Computed values

At the PBEsol+D3 level, a two-dimensional structure of cadmium iodide (under an in-plane biaxial strain of -3%) (remark: without LO-TO splitting) shows a top zone-centre optical mode of 172 cm^-1.

At the PET-OMAD-S (machine-learned potential) level, AuLi2Sn (F-43m, #216) (at 5 gigapascals) (remark: without LO-TO splitting) shows a top zone-centre optical mode of 378 cm^-1.

According to DFT (PBE), HfTiO4 (P-4m2) (on the lattice of HfSnO4) (remark: without LO-TO splitting) has a top zone-centre optical mode of 613 cm^-1.

At the PET-OMAD-S (machine-learned potential) level, C4SiTa3 (P-43m, #215) (remark: without LO-TO splitting) shows a top zone-centre optical mode of 731 cm^-1.

According to PET-OMAD-S (machine-learned potential), LaN3Sc2 (P-3m1, #164) (remark: without LO-TO splitting) has a top zone-centre optical mode of 591 cm^-1.

According to DFT (PBE), BrClLiNa (R3m, #160) (under biaxial strain of +3% in the (0001) plane, other dimensions fixed) (remark: without LO-TO splitting) has a top zone-centre optical mode of 268 cm^-1.

At the DFT (PBEsol) level, tetragonal hafnium oxide (at 12 gigapascals) (remark: without LO-TO splitting) shows a top zone-centre optical mode of 714 cm^-1. When HfO2 (P21/c) at ambient pressure is measured, the highest zone-centre phonon is 773 cm⁻¹ (Raman scattering).

At the PET-OMAD-S (machine-learned potential) level, C4Si3Ti (P3m1, #156) (remark: without LO-TO splitting) shows a top zone-centre optical mode of 855 cm^-1.

At the PET-MAD-S 1.6 (machine-learned potential) level, a two-dimensional structure of molybdenum diselenide (uniaxially strained by +1% along a shortest lattice vector) (remark: without LO-TO splitting) shows a top zone-centre optical mode of 349 cm^-1.

At the DFT (PBE) level, sphalerite zinc telluride (under biaxial strain of -3% in the (110) plane, other dimensions fixed) (remark: without LO-TO splitting) shows a top zone-centre optical mode of 190 cm^-1. Measurements on unstrained ZnTe (zinc blende, F-43m) find a highest zone-centre phonon of 177 cm⁻¹ (single crystal, 300 K, off-resonance Raman).

According to DFT (PBE), NaCl-type tin arsenide (remark: without LO-TO splitting) has a top zone-centre optical mode of 81 cm^-1.

At the PBE+D3(BJ) level, selenium (P3121, #152) (+1.5% isotropic strain within the (0001) plane) (remark: without LO-TO splitting) shows a top zone-centre optical mode of 206 cm^-1. When unstrained Se (trigonal, P3121) is measured, the highest zone-centre phonon is 237 cm⁻¹ (A1 Raman).